rVV10 gives trigonal NbWMoTe6 in P3m1 an average DOS within approximately ±0.2 eV of the Fermi level of 0.406 states/eV per atom, a G_VRH of 23.41 GPa, an E_VRH of 58.73 GPa, a C11 of 107.3 GPa, a C12 of 33.00 GPa and a C13 of 19.83 GPa.
N12 predicts that CaAu4In2 in I4/mmm has an average DOS within approximately ±0.2 eV of the Fermi level of 0.291 states/eV per atom.
r²SCAN+SOC predicts that orthorhombic HfZrW2Si4 in Pmmm has a formation energy of -0.09 eV per atom.
SevenNet-l3i5 (machine-learned potential) gives hexagonal Zr6NiGe2 in P-62m a cell volume per atom of 19.9 Å3/atom.
r2SCAN gives Mg2PtSn in Cmc21 a cell volume per atom of 20.0 Å3/atom.
r2SCAN predicts that Pt2Ni3Al5 in P2/m (+1.2% uniaxial strain along [001]) has an average DOS within approximately ±0.2 eV of the Fermi level of 0.339 states/eV per atom, a strain energy of 0.787 meV/atom and a stress along the uniaxial loading direction (positive for tension) of 1.532 GPa.
HSE06 predicts that tetragonal LaAu2Li2 in I4/mmm (-1.6% biaxial strain in the (001) plane) has an average DOS within approximately ±0.2 eV of the Fermi level of 0.409 states/eV per atom.
PBEsol gives TaCu3 in Fm-3m (remark: without LO-TO splitting) a highest optical phonon frequency at Γ of 223 cm-1.
Measurements on CoPt3 (Pm-3m) find a volume of 14.06 Å³/atom (diffraction). EAM (force field) predicts that CoPt3 in Pmmn has a cell volume per atom of 14.0 Å3/atom.
LDA predicts that trigonal ZrMo2O8 (zirconium(IV) molybdate) in P-3m1 (at 6 GPa) (remark: doubtful) has a directionally averaged hole effective mass (harmonic mean) of 3.289 m₀.
HSE06 predicts that triclinic RbSO4F in P-1 has a calculated band gap of 4.89 eV.
r2SCAN gives TaP in I41md (+3% biaxial strain in the (100) plane) a cell volume per atom of 16.3 Å3/atom.
HSE06 predicts that rhombohedral Li3MoO3F3 in R3 has an a-axis length of 5.057 angstrom, a unit cell dimension c of 13.94 angstrom, a density ρ of 3.579 g cm⁻³ and a nearest-neighbor distance averaged over all atoms of 1.885 angstrom.
vdW-DF-cx gives rhombohedral Fe6NO in R-3 (remark: doubtful: it includes the strain energy of another functional's geometry) a formation energy of -0.25 eV per atom.
r2SCAN gives monoclinic Zr3W3C5 in Cm an a-axis length of 5.525 angstrom, a lattice constant b of 9.554 angstrom, a unit cell dimension c of 5.552 angstrom, a density ρ of 10.65 g cm⁻³, a nearest-neighbor distance averaged over all atoms of 2.123 angstrom and an angle between the a and c axes of the conventional cell of 109.6 degrees.
LDA gives triclinic HfPtSe4 in P1 (remark: doubtful: it includes the strain energy of another functional's geometry) a formation energy of -0.78 eV per atom.
r2SCAN gives tetragonal HfZr3O8 in I-42m (+1.5% biaxial strain in the (100) plane) a calculated minimum direct band gap of 4.707 eV.
rMS-RPBEl predicts that trigonal WV4C5 in P3m1 has an average DOS within approximately ±0.2 eV of the Fermi level of 0.598 states/eV per atom.
LDA (VWN) gives tetragonal Sc3CoPt2 in P4/mmm (at 8 GPa) (remark: doubtful) a magnetic moment of 0.02 Bohr magnetons per atom.
MACE-MPA-0 (machine-learned potential) gives orthorhombic In2GaAlSb4 in Amm2 (+1% biaxial strain in the (001) plane) (remark: without LO-TO splitting) a highest optical phonon frequency at Γ of 277 cm-1.
PET-OMat-S (machine-learned potential) gives orthorhombic TiPtGe2 in Pmc2_1 (+3% uniaxial strain along [010]) (remark: doubtful: it relaxed to a cell whose proportions differ from the given one's by over 8%) a strain energy of 3.170 meV/atom and a stress along the uniaxial loading direction (positive for tension) of 1.898 GPa.
rVV10 predicts that ZrSPo in Pnma (+3% uniaxial strain along [100]) has a strain energy of 5.511 meV/atom and a stress along the uniaxial loading direction (positive for tension) of 2.019 GPa.
HSE06 predicts that hexagonal TiNb2AlC2 in P6_3/mmc (+3.38% shear strain between [1-100] and [0001]) has a calculated band gap of 0.00 eV.
HSE06 gives Ca2TeF2 in P-3m1 (-1.5% biaxial strain in the (11-20) plane, other dimensions held) a calculated band gap of 2.44 eV.
SevenNet-l3i5 (machine-learned potential) predicts that InAl4PSb4 in I-4 (remark: without LO-TO splitting) has a highest optical phonon frequency at Γ of 341 cm-1.
PET-OMat-S (machine-learned potential) gives orthorhombic Cu6In2SnSb in Pmm2 (remark: without LO-TO splitting) a highest optical phonon frequency at Γ of 223 cm-1.
r²SCAN+SOC gives orthorhombic SrMg2Pt in Cmcm an average DOS within approximately ±0.2 eV of the Fermi level of 0.526 states/eV per atom.
PBEsol+DMFT gives orthorhombic FeIr3 in Cmcm a maximum long-time d-shell magnetic moment in the paramagnetic phase of 1.007 μ_B, a highest instantaneous on-site magnetic moment of the d electrons of 2.101 μ_B and a quasiparticle mass enhancement factor m*/mb of 1.506.
PBEsol+DMFT predicts that cubic ReCo2Si in Fm-3m (on the lattice of MnCo2Si) has a maximum long-time d-shell magnetic moment in the paramagnetic phase of 0.315 μ_B, a highest instantaneous on-site magnetic moment of the d electrons of 1.392 μ_B and a quasiparticle mass enhancement factor m*/mb of 1.350.
HSE06+D3 predicts that monoclinic C10H8N2 in P2_1/c (+1% uniaxial strain along [001]) has a calculated band gap of 4.22 eV.
r2SCAN gives hexagonal IrSb in P6_3mc a formation energy of 0.20 eV per atom.
rMS-RPBEl predicts that trigonal V2IrNi2Si4 in P3m1 (-1% uniaxial strain along [0001]) has a calculated band gap of 0.00 eV.